formula & space group & case & functional & average volume per atom [Å³/atom] & observed \\
\hline
orthorhombic RuB4 & Pnnm & 6 GPa & PBE & 8.1 & - \\
cubic SnO2 & Pa-3 & 2 GPa & MACE-MPA-0 (machine-learned potential) & 11.3 & SnO2 (P42/mnm) at ambient pressure: volume = 11.92 Å³/atom (diffraction) \\
orthorhombic MnGeO4 & Cmmm & (001)-plane biaxial strain: +2% & PBE & 9.9 & - \\
tetragonal SrHfBi2Sb4 & P4/mmm & (001)-plane biaxial strain: +3% & PET-MAD-S 1.6 (machine-learned potential) & 28.9 & - \\
rhombohedral CuSbS2 & R3m & 8 GPa & PBEsol & 18.8 & CuSbS2 (Pnma) at ambient pressure: volume = 20.69 Å³/atom (diffraction) \\
trigonal Zr4Al2CO & P-31m & - & MACE-MPA-0 (machine-learned potential) & 16.8 & - \\
tetragonal TiMoRh3Co3 & P4mm & (001)-plane biaxial strain: -0.8% & PET-OMat-S (machine-learned potential) & 12.8 & - \\
orthorhombic Fe4Co & Fmmm & (001)-plane biaxial strain: +2% & EAM (force field) & 11.9 & - \\
hexagonal Hf2N2S & P6_3/mmc & - & PBEsol & 13.8 & - \\
HfZr2Ni3Al3 & Amm2 & +2.25% biaxial strain in the (001) plane & PBEsol & 15.8 & - \\
trigonal Sn5Ge11 & P3m1 & 1 GPa & PET-MAD-S 1.6 (machine-learned potential) & 26.4 & - \\
Pb4FeRuTa2O12 & I4/mmm & - & PBEsol & 12.7 & - \\